Simulation summary

1. ZrSn2S2Se4 [P3m1]: MACE-MPA-0+D3(BJ) (machine-learned potential) (remark: without LO-TO splitting) ω_max(Γ) 310 cm⁻¹
2. trigonal Sn2Au2CaSr [P-3m1]: SevenNet-0 (machine-learned potential) (remark: without LO-TO splitting) ω_max(Γ) 159 cm⁻¹
3. orthorhombic PdPtRuNb [Pmmm]: DFT (r2SCAN) (remark: doubtful: differences from other cells or methods may come from unequal k-meshes, smearings or other settings; without LO-TO splitting) ω_max(Γ) 211 cm⁻¹
4. tetragonal SnIn2MgN4 [I-42m]: r2SCAN+D3(BJ)-ATM (remark: without LO-TO splitting) ω_max(Γ) 633 cm⁻¹
5. tetragonal BiY2O2 [I4/mmm], ε_biax = -2.4% in the (100) plane: SevenNet-l3i5 (machine-learned potential) (remark: without LO-TO splitting) ω_max(Γ) 504 cm⁻¹
6. rhombohedral PbPdF6 [R-3], ε_biax = -1% in the (0001) plane: DFT (PBEsol) (remark: without LO-TO splitting) ω_max(Γ) 548 cm⁻¹
7. SiGe [I212121]: PET-OMAD-S (machine-learned potential) (remark: without LO-TO splitting) ω_max(Γ) 470 cm⁻¹; vs experiment: Si0.5Ge0.5 (diamond-type random alloy, Fd-3m): highest zone-centre phonon = 490 cm⁻¹ (film, 300 K, Raman scattering)
8. rhombohedral ScNa2O6I [R-3]: DFT (r2SCAN) (remark: without LO-TO splitting) ω_max(Γ) 819 cm⁻¹
9. trigonal GeSe2 [P3121]: PET-MAD-S 1.6 (machine-learned potential) (remark: without LO-TO splitting) ω_max(Γ) 283 cm⁻¹
10. MgAl4 [I4/m]: DFT (PBEsol) (remark: without LO-TO splitting) ω_max(Γ) 295 cm⁻¹
11. trigonal Rb6Te2SeS [P3]: DFT (r2SCAN) (remark: without LO-TO splitting) ω_max(Γ) 361 cm⁻¹
12. tetragonal CuSrAsF [P4/nmm], sheared by +2.25% between the [100] and [001] axes: DFT (r2SCAN) (remark: without LO-TO splitting) ω_max(Γ) 295 cm⁻¹
13. monoclinic Ge2BiGaSe5 [Cm]: DFT (PBEsol) (remark: without LO-TO splitting) ω_max(Γ) 249 cm⁻¹
14. SrBiAgSe3 [Cmcm]: DFT (PBEsol) (remark: without LO-TO splitting) ω_max(Γ) 164 cm⁻¹
15. orthorhombic GaSc3O [Pmmm]: DFT (PBEsol) (remark: without LO-TO splitting) ω_max(Γ) 531 cm⁻¹
16. tetragonal BaGeN2 [P4/nmm]: DFT (r2SCAN) (remark: without LO-TO splitting) ω_max(Γ) 710 cm⁻¹
17. rhombohedral LuFClI [R3m]: SevenNet-l3i5+D3(BJ) (machine-learned potential) (remark: without LO-TO splitting) ω_max(Γ) 307 cm⁻¹
18. orthorhombic Cd4PbSe5 [Imm2], sheared by +5.4% between the [100] and [010] axes: DFT (PBEsol) (remark: without LO-TO splitting) ω_max(Γ) 187 cm⁻¹
19. tetragonal ZnTl2GeS4 [I-42m]: PET-MAD-S 1.6 (machine-learned potential) (remark: without LO-TO splitting) ω_max(Γ) 385 cm⁻¹
20. CsLiHgF6 [P312]: PET-MAD-S 1.6 (machine-learned potential) (remark: without LO-TO splitting) ω_max(Γ) 464 cm⁻¹
21. tetragonal Co4GeSi [P4/mmm]: MACE-MPA-0 (machine-learned potential) (remark: without LO-TO splitting) ω_max(Γ) 368 cm⁻¹
22. monoclinic La3NOS2 [C2/m]: DFT (r2SCAN) (remark: without LO-TO splitting) ω_max(Γ) 534 cm⁻¹
23. Y4ZnAl3 [P4/mmm]: DFT (PBEsol) (remark: without LO-TO splitting) ω_max(Γ) 277 cm⁻¹
24. zeta′-SnAu5: vdW-DF-cx (remark: without LO-TO splitting) ω_max(Γ) 157 cm⁻¹